Calculated properties

At the PBE+D3(BJ) level, Ga₃AlSb₄ (P3m1) (+0.75% shear strain between [1-100] and [11-20]) shows an E(ε) − E(0) of 0.162 meV atom⁻¹ and a shear stress of 0.228 GPa.

At the HSEsol level, VSnAs₂Cl₂ (P2/m) shows a max. atomic spin moment m_s of 1.428 Bohr magnetons.

At the DFT (PBEsol) level, T′-La₂PdO₄ (I4/mmm) shows a density ρ of 7.369 g/cm^3, an average nearest-neighbor distance ⟨d_NN⟩ of 2.105 angstrom, a lattice parameter a of 3.940 angstrom, a cell parameter along the c axis of 13.01 angstrom and an average of the 4 shortest interatomic distances from the Pd site of 1.970 angstrom. Measurements on La2PdO4 (I4/mmm) find a density of 7.177 g/cm³ (powder, X-ray) and a = 4.055, c = 12.62 Å (diffraction).

According to DFT (PBEsol), a two-dimensional (2D) nanosheet of HfSSe has an average nearest-neighbor distance ⟨d_NN⟩ of 2.574 angstrom, a z_max − z_min of the atomic positions of 3.019 angstrom, a lattice parameter a of 3.655 angstrom and an average of the 6 shortest interatomic distances from the Hf site of 2.596 angstrom.

At the DFT (PBEsol) level, PtCo3Ge2Si2 (Pm) (at 12 GPa) shows an atomic volume of 12.2 Å³ per atom.

At the GLLB-SC level, rutile HfO2 (P42/mnm) shows an electron effective mass of 0.85 m0.

At the SCAN level, La2ScAlO6 (R-3) (-1.6% biaxial strain in the (0001) plane) shows an electron effective mass of 1.27 m0.

According to SCAN, HfZr3CN3 (P3m1) (+2.25% shear strain between [1-100] and [0001]) has an electronic DOS in a window of about ±0.2 eV centered on the Fermi energy of 0.253 states/eV per atom.

According to DFT (PBE), TaS2 (Pnnm) has a calculated energy gap of 0.00 eV.

At the DFT (PBE) level, TbCoGa₃ (Pm-3m) shows an atomic volume of 17.0 Å³ per atom.

According to DFT-LDA, InBSb₂ (R3m) has an electronic DOS in a window of about ±0.2 eV centered on the Fermi energy of 0.201 states/eV per atom and a Fermi velocity averaged over the Fermi surface of 4.583 10⁵ m/s.

According to DFT (PBEsol), Ca₂H₃PO₆ (P-62m) (+1.2% uniaxial strain along [0001]) has a calculated energy gap of 1.32 eV.

At the rev-vdW-DF2 level, WMoS₂Te₂ (P-6m2) (+0.8% biaxial strain in the (10-10) plane) shows a calculated energy gap of 0.00 eV.

At the DFT (PBEsol) level, antifluorite Mg₂Sn shows an E_form of -0.22 eV atom⁻¹. In the lab, it shows a formation enthalpy of -74 kJ/mol (fluorite type, from Mg and grey Sn).

According to HSEsol, ScYN₂ (P4/mmm) (on the lattice of ScInN2) (remark: doubtful: the step to a band edge, which was taken from another method's bands, may not hold here) has a calculated smallest valence-to-conduction band gap at the same k-point of 0.810 eV.

At the DFT (PBE) level, HfZr3Mo2N6 (P-3m1) (-0.5% biaxial strain in the (11-20) plane) shows an electronic DOS in a window of about ±0.4 eV centered on the Fermi energy of 0.414 states/eV per atom.

According to PBE+D4, In₂AlAsSb₂ (Imm2) (+3.6% biaxial strain in the (100) plane, other dimensions held) has an E(ε) − E(0) of 26.69 meV atom⁻¹ and an average of the two in-plane principal stresses (tension taken as positive) of 3.588 GPa.

At the revTPSS level, a two-dimensional (2D) nanosheet of Si₂AsP (+1% biaxial strain in its plane) (remark: doubtful) shows a conduction band minimum below the vacuum level of 4.02 eV.

According to GFN1-xTB (tight binding), Bi₃Te₂Se (P3m1) has an atomic volume of 29.5 Å³ per atom.

According to PET-OMAD-S+D3(BJ) (machine-learned potential), wurtzite CdSe (P63mc) has an atomic volume of 27.3 Å³ per atom. Experimentally, it has a volume of 28.05 Å³/atom (diffraction).

At the SevenNet-l3i5 (machine-learned potential) level, Zr₂GeSiO₈ (Pmmm) shows an atomic volume of 11.1 Å³ per atom.

According to PET-OMat-S (machine-learned potential), Li4MgGeO4 (C2/m) (at 2.5 GPa) has an atomic volume of 9.4 Å³ per atom.

At the DFT (PBEsol) level, NbOsO4 (Cmmm) shows an electronic DOS in a window of about ±0.2 eV centered on the Fermi energy of 0.549 states/eV per atom.

At the rev-vdW-DF2 level, GaInPSb (R3m) (+0.8% uniaxial strain along [0001]) shows an atomic volume of 28.3 Å³ per atom.

According to DFT (PBEsol), CuInAl (F-43m) has an atomic volume of 18.0 Å³ per atom.

According to GFN1-xTB (tight binding), Mo₄SSe₇ (P3m1) (+0.8% biaxial strain in the (0001) plane) (remark: doubtful: it relaxed to a cell whose proportions differ from the given one's by over 8%) has an electron effective mass of 0.88 m0.

According to HSE06 hybrid DFT, In₈MoSSe₆ (P3m1) has a calculated energy gap of 0.00 eV.

According to DFT (PBEsol), a two-dimensional (2D) nanosheet of NbMoO₄ has a calculated energy gap of 0.00 eV.

At the GFN1-xTB (tight binding) level, In₃P₂As (Pmm2) (+1% biaxial strain in the (001) plane) shows an atomic volume of 27.2 Å³ per atom.

At the PBE0@PBE level, a two-dimensional (2D) nanosheet of ZrS₂ (+1% biaxial strain in its plane) shows a conduction band minimum below the vacuum level of 4.44 eV.

According to revPBE, tetragonal La₄Ni₃O₁₀ (+1.5% uniaxial strain along [001]) has an electronic DOS in a window of about ±0.4 eV centered on the Fermi energy of 0.239 states/eV per atom.

At the DFT (PBE) level, CaPbTi₂O₆ (P4mm) (at 10 GPa) shows a lattice parameter a of 3.848 angstrom, a cell parameter along the c axis of 7.824 angstrom, a density ρ of 6.293 g/cm^3, an average nearest-neighbor distance ⟨d_NN⟩ of 2.019 angstrom, a shortest Ca–neighbor distance in the first coordination shell of 2.494 angstrom and a distance from calcium to the furthest atom in its first coordination sphere of 2.494 angstrom.